{"compound": "KNaBeF4", "space_group": "P6_3", "method": "r2SCAN meta-GGA", "electron band mass [mₑ]": 0.66}
{"compound": "ordered AlP0.75As0.25", "space_group": "Pm", "method": "r2SCAN meta-GGA", "hole effective mass mh* harmonically averaged over directions [mₑ]": 0.421, "modulus of rigidity (Hill average) [GPa]": 48.98, "modulus of elasticity (Hill average) [GPa]": 123.7, "Poisson's ratio (Voigt–Reuss–Hill average)": 0.263, "calculated Vickers hardness (empirical relation) [GPa]": 7.395}
{"compound": "AlB2N3", "space_group": "Cm", "method": "r2SCAN+rVV10", "atomic volume [Å³ per atom]": 8.9}
{"compound": "ScRh6C2S2", "space_group": "Pm", "system": "+1% biaxial strain in the (100) plane", "method": "DFT (PBEsol)", "electronic density of states near the Fermi level (within about 0.4 eV) [states/eV per atom]": 0.590, "E_strain [meV per atom]": 1.225, "average in-plane stress (σxx + σyy)/2 (tensile > 0) [GPa]": 1.504}
{"compound": "ordered Hg0.5Zn0.5S", "space_group": "R3m", "method": "HSE06 hybrid DFT", "calculated band gap Eg [eV]": 1.16}
{"compound": "pyrite-type PdSe2", "method": "DFT (PBEsol)", "atomic volume [Å³ per atom]": 19.5, "observed": "PdSe2 (Pbca): volume = 21.20 Å³/atom (diffraction)"}
{"compound": "B2 HfRu", "system": "-1% biaxial strain in the (110) plane", "method": "MACE-MPA-0 (machine-learned potential)", "atomic volume [Å³ per atom]": 16.9, "observed": "unstrained HfRu (Pm-3m): volume = 16.77 Å³/atom (diffraction)"}
{"compound": "NbTiCSi", "space_group": "P4/mmm", "system": "at 3 GPa", "method": "DFT (PBEsol)", "electronic density of states near the Fermi level (within about 0.2 eV) [states/eV per atom]": 0.441, "avg. Fermi velocity vF [10⁵ m/s]": 4.867}
{"compound": "Ni3Zn3Ge2", "space_group": "Pmm2", "system": "+2.25% shear strain between [001] and [010]", "method": "r2SCAN meta-GGA", "average nearest-neighbor distance [Å]": 2.488, "d_min(Ni–first shell) [Å]": 2.451, "maximum first-shell bond length around nickel [Å]": 2.783}
{"compound": "tetragonal BiOBr", "space_group": "P4/nmm", "method": "MACE-MPA-0+D3(BJ) (machine-learned potential)", "atomic volume [Å³ per atom]": 20.6, "observed": "volume = 20.64 Å³/atom (diffraction)"}
{"compound": "Y2Sc3N5", "space_group": "C2/m", "system": "+0.8% uniaxial strain along [100]", "method": "MACE-MPA-0 (machine-learned potential)", "E_strain [meV per atom]": 0.953, "longitudinal stress in uniaxial tension (+) or compression (−) [GPa]": 2.965}
{"compound": "C15 HfV2", "method": "DFT (PBE)", "remark": "without LO-TO splitting", "highest optical phonon frequency at Γ [cm⁻¹]": 250}
{"compound": "ordered Ga0.75Al0.25N", "space_group": "P3m1", "system": "+1% biaxial strain in the (10-10) plane", "method": "r2SCAN+rVV10", "electron band mass [mₑ]": 0.21}
{"compound": "BaTb2Co2O7", "space_group": "C2/m", "method": "PBE+U", "atomic volume [Å³ per atom]": 12.4}
{"compound": "Re2SSeTe2", "space_group": "P3m1", "method": "rev-vdW-DF2", "electronic density of states near the Fermi level (within about 0.2 eV) [states/eV per atom]": 0.922}
{"compound": "Pd2Ge", "space_group": "P6_3/mmc", "system": "at 15 GPa", "method": "SCAN", "electronic density of states near the Fermi level (within about 0.2 eV) [states/eV per atom]": 0.415}
{"compound": "ZrReS4", "space_group": "P-6m2", "system": "+0.5% biaxial strain in the (0001) plane", "method": "PBE+D3(BJ)", "atomic volume [Å³ per atom]": 19.6}
{"compound": "Mg14AgSb", "space_group": "P-6m2", "method": "DFT (PBEsol)", "calculated band gap Eg [eV]": 0.00}
{"compound": "ordered Hg0.5Zn0.5Se", "space_group": "P3m1", "method": "Stillinger-Weber (force field)", "modulus of rigidity (Hill average) [GPa]": 22.51, "modulus of elasticity (Hill average) [GPa]": 59.89, "C11 [GPa]": 100.4, "C12 [GPa]": 47.17, "C13 [GPa]": 38.56, "C33 [GPa]": 84.50}
{"compound": "t-Se", "system": "-2.4% biaxial strain in the (10-10) plane", "method": "GW (G0W0 from PBEsol)", "calculated band gap Eg [eV]": 0.96, "observed": "unstrained Se (grey (trigonal), P3121): band gap = 1.8 eV"}
{"compound": "YGaAl2N4", "space_group": "P3m1", "system": "on the lattice of InGaAl2N4", "method": "PET-MAD-S 1.6 (machine-learned potential)", "remark": "without LO-TO splitting", "highest optical phonon frequency at Γ [cm⁻¹]": 854}
{"compound": "ordered Zr0.5Ti0.5O2", "space_group": "P-4m2", "system": "at 8 GPa", "method": "RPBE", "remark": "doubtful", "electron band mass [mₑ]": 1.00}
{"compound": "ordered Si0.5Ge0.5", "space_group": "Imm2", "method": "Tersoff (force field)", "atomic volume [Å³ per atom]": 21.3}
{"compound": "SnGe3Si2N8", "space_group": "Pm", "method": "DFT-LDA", "remark": "doubtful: it includes the strain energy of another functional's geometry", "E_form [eV/atom]": -0.74}